Calculated properties

Task: estimate the r²SCAN result for MoTi3C4 (space group P6_3/mmc).
Answer: heat of formation -0.82 eV per atom

Q: What does r²SCAN give for Pd3Cu2 (space group R-3m)?
A: The heat of formation is -0.07 eV per atom.

Task: estimate the r²SCAN result for Ni3Fe (space group Cmmm).
Answer: heat of formation -0.06 eV per atom

Q: What does HSE give for Zn7CdMg2Te2O16 (space group C222_1)?
A: The heat of formation is -1.55 eV per atom.

Q: What does r²SCAN give for ScBi2YO8 (space group C2/c)?
A: The heat of formation is -2.17 eV per atom.

Task: estimate the r²SCAN result for TlCu2Se2 (space group I4/mmm).
Answer: heat of formation -0.32 eV per atom
Experiment gives it a formation enthalpy of -118.6 kJ/mol (298 K, EMF of cells with a Cu+ solid electrolyte).

Q: What does r²SCAN give for TiLaN2 (space group Pmmn)?
A: The heat of formation is -1.72 eV per atom.

Task: estimate the HSE result for TiVO4 (space group C2221).
Answer: heat of formation -2.88 eV per atom

Q: What does r²SCAN give for V2TeO7 (space group P2_12_12)?
A: The heat of formation is -2.03 eV per atom.

Q: What does r2SCAN+rVV10 give for TlNaF4 (space group P6_3mc)?
A: The heat of formation is -2.38 eV per atom.

Q: What does r2SCAN+U give for Co5Ba8Ge7O28 (space group P1)?
A: The heat of formation is -2.31 eV per atom.

Task: estimate the r²SCAN result for Be4SrO5 (space group P321).
Answer: heat of formation -2.95 eV per atom

Task: estimate the r2SCAN+rVV10 result for Ga3InS6 (space group Pc).
Answer: heat of formation -0.78 eV per atom

Task: estimate the r²SCAN result for InNi5Ca (space group R-3m).
Answer: heat of formation -0.15 eV per atom

Q: What does r²SCAN give for Zn2Ni (space group Cmm2)?
A: The heat of formation is -0.18 eV per atom.

Q: What does HSE give for InCuSeS (space group I2_12_12_1)?
A: The heat of formation is -0.61 eV per atom.

Q: What does r²SCAN give for PdMgSe (space group F-43m)?
A: The heat of formation is -0.72 eV per atom.

Task: estimate the r2SCAN+U+rVV10 result for CuPdN4O12 (space group P2_1).
Answer: heat of formation -0.40 eV per atom

Task: estimate the r²SCAN result for Mo6LiNa3Se8 (space group P-1).
Answer: heat of formation -0.86 eV per atom

Task: estimate the r²SCAN result for InPd2Mg2 (space group P4/mbm).
Answer: heat of formation -0.58 eV per atom

Q: What does r²SCAN give for Pd22Ni9Tc33 (space group P-6m2)?
A: The heat of formation is -0.06 eV per atom.

Q: What does r2SCAN+rVV10 give for K12(AsO5)(AsO4)3 (space group P1)?
A: The heat of formation is -1.83 eV per atom.

Q: What does r2SCAN+rVV10 give for SrTlCl3 (space group Pnma)?
A: The heat of formation is -2.20 eV per atom.

Q: What does r2SCAN+rVV10 give for ZnNaN (space group I4/mmm)?
A: The heat of formation is -0.13 eV per atom.